Ag-In-Sn compound Ag10InSn (No. 12) | SCAN+rVV10 | energy of formation -0.01 eV/atom
ordered Hg0.4Zn0.6S0.4Se0.6 (No. 160) | r2SCAN | energy of formation -0.60 eV/atom
lithium tantalum sulfide (Li3TaS4) (No. 215) | PET-MAD-S 1.6 (machine-learned potential) | energy of formation -1.36 eV/atom
Cs3NbSe3Te (No. 160) | vdW-DF3-opt2 | energy of formation -1.09 eV/atom
Y5SbAs4 (Immm) | HSE06 | energy of formation -1.71 eV/atom
ordered Mg0.5Cd0.5Se0.75Te0.25 (No. 6) | r2SCAN | energy of formation -1.03 eV/atom
Rb2TlTaSe4 (I-42m) | LDA | energy of formation -0.90 eV/atom
Ti-Zn-Sn compound Ti2ZnSn (No. 123) | LDA | energy of formation -0.24 eV/atom
ordered AgCl0.75Br0.25 (No. 221) | PBEsol | energy of formation -0.41 eV/atom
titanium gallium carbide (Ti6Ga2C) (No. 123) | LDA (remark: doubtful: it includes the strain energy of another functional's geometry) | energy of formation -0.53 eV/atom
Mo-Cu-Al compound MoCu4Al (No. 65) | HSE06 (remark: doubtful: it includes the strain energy of another functional's geometry) | energy of formation 0.07 eV/atom
potassium copper hydride (KCuH2) (No. 122) | PET-MAD-S 1.6+D3(BJ) (machine-learned potential) | energy of formation -0.13 eV/atom
W3MoSO7 (No. 6) | rVV10 | energy of formation -1.85 eV/atom
sodium zirconium oxide (Na2ZrO3) (No. 65) | PBEsol | energy of formation -2.54 eV/atom; vs lab value: Na2ZrO3 (C2/c): formation enthalpy = -1686 kJ/mol, or -2.913 eV/atom (powder, 298.15 K, hydrofluoric-acid solution calorimetry)
Ba2H3Br (P-3m1) | PET-OMat-S (machine-learned potential) | energy of formation -1.02 eV/atom
Y2Mn2FeCoGe4 (No. 21) | r2SCAN | energy of formation -0.55 eV/atom
Sc-Ru-Pt compound Sc3Ru2Pt (No. 123) | PBEsol | energy of formation -0.81 eV/atom
K-Pb-Sn-Bi compound K2PbSnBi2 (No. 156) | PBEsol+D3(BJ) | energy of formation -0.26 eV/atom
cesium vanadium sulfide (CsVS3) (No. 20) | r2SCAN+SOC (remark: doubtful: it includes the strain energy of another functional's geometry) | energy of formation -1.18 eV/atom
GaVO4 (C2/m) | r2SCAN | energy of formation -2.31 eV/atom
Pd-Co-In compound Pd2Co3In3 (No. 189) | SCAN (remark: doubtful: it includes the strain energy of another functional's geometry) | energy of formation -0.05 eV/atom
Rb2ScO6Cl (No. 225) | r2SCAN | energy of formation -0.95 eV/atom
Ru-Zn-Al compound Ru3ZnAl4 (No. 47) | PBEsol | energy of formation -0.55 eV/atom
Cd2Si2AsN3 (No. 5) | LDA (remark: doubtful: it includes the strain energy of another functional's geometry) | energy of formation -0.68 eV/atom